First-principles data

Compound  Space group  System  Functional  Volume [Å^3/atom]  lab value
pyrochlore Ti<sub>2</sub>Bi<sub>2</sub>O<sub>7</sub>  -  -  r2SCAN+U  12.5  -
orthorhombic Sb<sub>2</sub>Se<sub>3</sub>  Pnma, no. 62  -  HSE06+D3  25.6  volume = 26.92 Å³/atom (diffraction)
tetragonal iron niobium oxide FeNb<sub>2</sub>O<sub>3</sub>  P4/mmm, no. 123  -  GGA-PBEsol  11.5  -
orthorhombic potassium tantalum sulfide K<sub>3</sub>TaS<sub>4</sub>  Pnma, no. 62  -  r2SCAN+rVV10  28.6  volume = 29.71 Å³/atom (293 K, diffraction)
tetragonal La<sub>5</sub>Se<sub>4</sub>S<sub>4</sub>  I-4, no. 82  -  r2SCAN+rVV10  26.8  -
orthorhombic PdPt<sub>2</sub>Cu intermetallic  Cmmm, no. 65  -  r²SCAN  14.3  -
tetragonal PaFeRu<sub>2</sub> intermetallic  I4/mmm, no. 139  -  r²SCAN  16.1  -
orthorhombic silver tungsten oxide Ag<sub>2</sub>WO<sub>4</sub>  Pnnm, no. 58  -  r²SCAN  13.5  -
RbGa3Te4  Pbam  -  r2SCAN+rVV10  33.0  -
orthorhombic Al<sub>6</sub>Zn<sub>2</sub>Cu<sub>3</sub>Li<sub>3</sub>S<sub>14</sub>  C222, no. 21  -  HSE  19.2  -
Li2HfO3  Cmmm  -  r²SCAN  10.6  -
orthorhombic Nb<sub>8</sub>W<sub>5</sub>Ir<sub>3</sub> intermetallic  Pmmm, no. 47  -  r²SCAN  16.6  -
triclinic beryllium hafnium zirconium chloride BeHf<sub>4</sub>Zr<sub>2</sub>Cl<sub>12</sub>  P-1, no. 2  -  r2SCAN+rVV10  22.7  -
tetragonal GeS<sub>2</sub>  I-42d, no. 122  -  r²SCAN  48.2  GeS2 (P21/c): volume = 25.78 Å³/atom (diffraction)
tetragonal KLiAu intermetallic  P4/nmm, no. 129  -  GGA-PBEsol  26.4  -
rhombohedral cesium strontium sulfide Cs<sub>2</sub>Sr<sub>2</sub>S<sub>3</sub>  R-3m, no. 166  -  optB86b-vdW  33.8  -
Ac2GaN2  Cmcm  -  r²SCAN  20.5  -
cubic nickel silicide Ni<sub>7</sub>Si<sub>16</sub>  Fm-3m, no. 225  spin-paired calculation  r²SCAN  13.3  -
cubic gadolinium aluminum oxide GdAlO<sub>3</sub>  Ia-3, no. 206  -  r²SCAN  12.0  GdAlO3 (Pnma): volume = 10.38 Å³/atom (295 K, diffraction)
hexagonal W<sub>3</sub>TaLiSe<sub>2</sub>S<sub>6</sub>  P6<sub>3</sub>/mmc, no. 194  -  r²SCAN  18.8  -
triclinic Mg<sub>18</sub>GeSe<sub>6</sub>S<sub>13</sub>  P1, no. 1  -  r2SCAN+rVV10  18.5  -
monoclinic barium titanium oxide Ba<sub>2</sub>Ti<sub>6</sub>O<sub>13</sub>  C2/m, no. 12  -  r2SCAN+U+rVV10  12.7  -
rhombohedral bismuth sulfide Bi<sub>2</sub>S<sub>3</sub>  R-3m, no. 166  -  r2SCANh  27.3  Bi2S3 (Pnma): volume = 24.91 Å³/atom (diffraction)
orthorhombic IrSiP  Pmn2<sub>1</sub>, no. 31  -  r²SCAN  15.2  -